DFT results

We ran HSE06+D3 on Sn3SiS4Se4 (P2/m) (-0.75% biaxial strain in the (100) plane) and found that its unit cell dimension a is 6.356 Å, its b-axis length is 3.621 Å, its c-axis lattice parameter is 12.47 Å, its crystal density is 4.795 g cm⁻³, its average nearest-neighbour interatomic distance is 2.499 Å and its minimum distance from S to its nearest neighbors is 2.297 Å.
We ran r2SCAN on Ti4Si2CN (P-3m1) and found that its unit cell dimension a is 3.010 Å, its c-axis lattice parameter is 12.79 Å, its crystal density is 4.527 g cm⁻³ and its average nearest-neighbour interatomic distance is 2.239 Å.
We ran PBEsol on CdZnSSe (Pmm2) and found that its unit cell dimension a is 4.013 Å, its b-axis length is 4.038 Å, its c-axis lattice parameter is 11.59 Å, its crystal density is 5.108 g cm⁻³ and its average nearest-neighbour interatomic distance is 2.452 Å.
We ran r2SCAN on Zr2HfCu3 (P4/mmm) (remark: doubtful: the cells may be in different spin or electronic states, so their differences needn't come from the stated change) and found that its unit cell dimension a is 3.249 Å, its c-axis lattice parameter is 9.697 Å and its ⟨d⟩ from the Hf site to its 8 NNs is 2.736 Å.
When Ta3Co5 (Cmmm) is calculated with r2SCAN, the unit cell dimension a is 6.833 Å, the b-axis length is 7.795 Å, the c-axis lattice parameter is 3.879 Å, the crystal density is 13.46 g cm⁻³, the average nearest-neighbour interatomic distance is 2.513 Å and the minimum distance from Ta to its nearest neighbors is 2.466 Å.
When Nb2Co7 (C2/m) ((100) biaxial strain, ε = -1.6%) is calculated with PBEsol, the unit cell dimension a is 4.567 Å, the b-axis length is 7.833 Å, the c-axis lattice parameter is 5.973 Å, the crystal density is 9.636 g cm⁻³, the average nearest-neighbour interatomic distance is 2.377 Å and the minimum distance from Co to its nearest neighbors is 2.267 Å. As measured, Nb2Co7 (C2/m) has a = 4.587, b = 8.151, c = 6.222 Å (synchrotron powder X-ray diffraction, on the paper's own axes).
We ran r2SCAN on RhNiSi3Ge (Pm) and found that its unit cell dimension a is 6.796 Å, its b-axis length is 3.951 Å, its c-axis lattice parameter is 6.866 Å, its crystal density is 6.074 g cm⁻³, its average nearest-neighbour interatomic distance is 2.375 Å and its conventional unit cell angle β is 109.2 degrees.
When Ta5Nb3 (P4/mmm) is calculated with r2SCAN, the unit cell dimension a is 3.305 Å, the c-axis lattice parameter is 13.23 Å, the crystal density is 13.60 g cm⁻³ and the average nearest-neighbour interatomic distance is 2.858 Å.
We ran PBEsol on Co5CuTi6 (Cmmm) ((100) biaxial strain, ε = +1%) and found that its unit cell dimension a is 4.120 Å, its b-axis length is 12.63 Å, its c-axis lattice parameter is 5.998 Å, its crystal density is 6.867 g cm⁻³, its average nearest-neighbour interatomic distance is 2.545 Å and its minimum distance from Ti to its nearest neighbors is 2.533 Å.
We ran r2SCAN on Cu5AuSn2 (Amm2) ((001) biaxial strain, ε = -0.75%) and found that its unit cell dimension a is 4.258 Å, its b-axis length is 5.679 Å, its c-axis lattice parameter is 9.912 Å, its crystal density is 10.42 g cm⁻³, its average nearest-neighbour interatomic distance is 2.638 Å and its minimum distance from Sn to its nearest neighbors is 2.695 Å.
When polar orthorhombic zirconia ((010) biaxial strain, ε = +1.5%) is calculated with HSE06, the unit cell dimension a is 5.348 Å, the b-axis length is 5.013 Å, the c-axis lattice parameter is 5.162 Å, the crystal density is 5.914 g cm⁻³, the average nearest-neighbour interatomic distance is 2.063 Å and the minimum distance from O to its nearest neighbors is 2.032 Å. As measured, ZrO2 (Pca21) has a = 5.26, b = 5.068, c = 5.077 Å (diffraction, on the paper's own axes). As measured, unstrained ZrO2 (monoclinic, P21/c) has a density of 5.89 g/cm³ (298 K).
We ran HSE06 on Al3B3N3SbP2 (P31m) ((0001) biaxial strain, ε = -0.75%) and found that its unit cell dimension a is 5.541 Å, its c-axis lattice parameter is 5.456 Å, its crystal density is 3.881 g cm⁻³, its average nearest-neighbour interatomic distance is 1.788 Å, its minimum distance from B to its nearest neighbors is 1.596 Å and its longest B bond length in the first coordination shell is 1.596 Å.
We ran r2SCAN+rVV10 on Hf2S2SeTe (Pm) (Pm order with 40% unlike pairs) and found that its unit cell dimension a is 6.310 Å, its b-axis length is 3.645 Å, its c-axis lattice parameter is 6.941 Å, its crystal density is 6.857 g cm⁻³ and its average nearest-neighbour interatomic distance is 2.619 Å.
We ran r2SCAN on RuTi2O6 (P312) ((0001) biaxial strain, ε = +1.5%) and found that its unit cell dimension a is 5.002 Å, its c-axis lattice parameter is 4.347 Å, its crystal density is 5.162 g cm⁻³, its average nearest-neighbour interatomic distance is 1.978 Å, its minimum distance from Ru to its nearest neighbors is 1.995 Å and its longest Ru bond length in the first coordination shell is 1.995 Å.
We ran HSE06+D3 on C4H6Cl10Ge4 (P-1) (ε_[010] = +0.5%, uniaxial) and found that its unit cell dimension a is 6.378 Å, its b-axis length is 8.598 Å, its c-axis lattice parameter is 9.341 Å, its crystal density is 2.339 g cm⁻³, its average nearest-neighbour interatomic distance is 1.669 Å and its minimum distance from C to its nearest neighbors is 1.093 Å.
When Pb4Fe3O8I (P4/mmm) (under 3 GPa) is calculated with r2SCAN, the unit cell dimension a is 3.914 Å, the c-axis lattice parameter is 15.90 Å, the crystal density is 8.528 g cm⁻³, the average nearest-neighbour interatomic distance is 2.185 Å and the ⟨d⟩ from the I site to its 22 NNs is 3.829 Å.